DFT results

PBEsol gives K4NbO12Ta3 (Im-3m) ((111)-plane biaxial strain: +2%, cell clamped out of plane) a strain energy per atom of 13.56 meV atom⁻¹ and an average in-plane normal stress (+ tensile, − compressive) of 8.462 GPa.
HISS gives AlNdSi2 (P-3m1) a volume per atom of 20.4 Å3/atom.
PBEsol predicts that Cr2TiV5 (I4/mmm) has a calculated energy band gap of 0.00 eV.
r2SCAN predicts that MgMnO3 (Cmcm) (remark: not the ground state; doubtful) has a reciprocal of the direction-averaged inverse hole effective mass of 3.569 mₑ.
GAM predicts that Nb2O9Pb3Ti (P-3m1) (at the lattice parameters of Ba3Nb2TiO9) has a mean density of states in a window of roughly ±0.4 eV centred on EF of 0.356 states/eV per atom.
r2SCAN gives InY2Pd3 (P4/mmm) a volume per atom of 20.2 Å3/atom.
PET-OMAD-S (machine-learned potential) predicts that As2Be (C2/c) (under 8 GPa) has a volume per atom of 17.1 Å3/atom.
r2SCAN predicts that CoPd3Sn4 (P-3m1) (at the lattice parameters of CoCu3Sn4) has an average distance from each atom to its closest neighbor of 2.571 Å and a mean distance between the palladium site and the 8 closest atoms of 2.664 Å.
AM05 gives AgPt2Sn4 (R-3m) a mean density of states in a window of roughly ±0.2 eV centred on EF of 0.335 states/eV per atom.
Experimentally, CeSF (P4/nmm) has a refractive index of 2.03 (tetragonal, PbFCl type, least principal value, immersion). mTASK gives cerium fluorosulfide (CeSF) (P4/nmm) a reflectance at 589 nm of 13.41 %, a 589 nm refractive index of 2.155, an extinction coefficient at 589 nm of 0.039, a 193 nm refractive index of 2.433 and an extinction coefficient at 193 nm of 0.570.
mBEEF predicts that Ca2FeO6Ta (P4/mmm) (remark: doubtful: the k-mesh, or the interpolation on it, may be too coarse) has a magnetic moment per atom of 0.47 μB/atom.
Measurements on unstrained Bi2O2Se (I4/mmm) find an electron mass of 0.13 m_e (in the basal plane, Shubnikov-de Haas oscillations). HSE06 predicts that bismuth oxyselenide (Bi2O2Se) (I4/mmm) ([100] axis strained uniaxially by +1.5%) has an electron band mass of 0.18 mₑ.